DFT results

At the r²SCAN level, In4SrBaO8 in Pm, monoclinic (under an applied pressure of 4 GPa) shows a mh* (harmonic average over directions) of 1.442 m_0. At the r²SCAN level, BiNbO4 in Cmc21 (+2% uniaxial strain along [010]) shows a mh* (harmonic average over directions) of 1.488 m_0, an E_strain of 1.554 meV atom⁻¹ and a stress along the uniaxial loading direction (positive for tension) of 2.133 GPa. At the rev-vdW-DF2 level, LiH3NBr in P21, monoclinic (lattice fixed to that of LiH3NI) shows a mh* (harmonic average over directions) of 2.049 m_0. At the GLLB-SC level, cassiterite (stannic oxide) shows a mh* (harmonic average over directions) of 1.818 m_0. At the r²SCAN+D3(BJ) level, H8TiP2F6 in P-3m1 (remark: doubtful) shows a mh* (harmonic average over directions) of 8.932 m_0. In experiments on WSe2 (1H monolayer, P63/mmc), the hole mass is 0.4 m_e (monolayer, doped, scanning SET compressibility). According to LDA, 2H-tungsten diselenide in P63/mmc, hexagonal ([11-20]–[1-100] shear strain: +3.38%) has a mh* (harmonic average over directions) of 0.884 m_0. According to r²SCAN, TiSn3S7Se in R3m (remark: doubtful) has a mh* (harmonic average over directions) of 0.953 m_0. According to r²SCAN+D3(BJ), C6H8N2O2Se in P21/c, monoclinic (remark: doubtful) has a mh* (harmonic average over directions) of 4.399 m_0.